formula  symmetry  experiment  method  volume [Å³ per atom]
Sc4AlInN6  Pm  -  DFT-PBEsol  10.9
Cu2As (copper arsenide)  #129  volume 14.21 Å³/atom (diffraction)  DFT-r2SCAN  14.0